First-principles data

crystal  symmetry  system  experimental value  method  remark  result
MgHgZnTe3  #156  under biaxial strain of -1.5% in the (0001) plane  -  MACE-MPA-0 (machine-learned potential)  -  volume 33 Å³/atom
Ta2W2Se7Te  #1  [001] axis strained uniaxially by +1.6%  -  PBE+D3(BJ)  doubtful: it relaxed to a cell whose proportions differ from the given one's by over 8%  density of states within about 0.4 eV of the Fermi level 0.495 states/eV per atom; energy relative to the unstrained cell 2.083 meV/atom; uniaxial stress, positive in tension 2.137 GPa
In2Ga3P5  R3m  at 4 GPa  Ga0.6In0.4P (alloy, F-43m): optical gap 1.85 eV (continuous film 3-3.5 nm thick on GaP(111), made by In ion implantation and annealing, optical absorption edge extrapolation)  PBEsol0  -  computed band gap 2.4 eV
B2 MgLu  Pm-3m  -  volume 25.89 Å³/atom (diffraction)  MACE-MPA-0 (machine-learned potential)  -  volume 26 Å³/atom
SnGe2SeTe2  P3m1  -1.5% biaxial strain in the (0001) plane  -  HSE06@PBE  -  computed band gap 0.4 eV
TiGeO4  #65  under biaxial strain of +1% in the (100) plane  -  rigid-ion Morse (force field)  -  energy relative to the unstrained cell 3.247 meV/atom; mean in-plane stress, positive in tension 5.144 GPa
AgSbHf2O6  #146  -  -  PBE  -  volume 16 Å³/atom
GaB5N4P2  Cm  at 2 GPa  -  HSE06@PBE  -  computed smallest direct gap 2.405 eV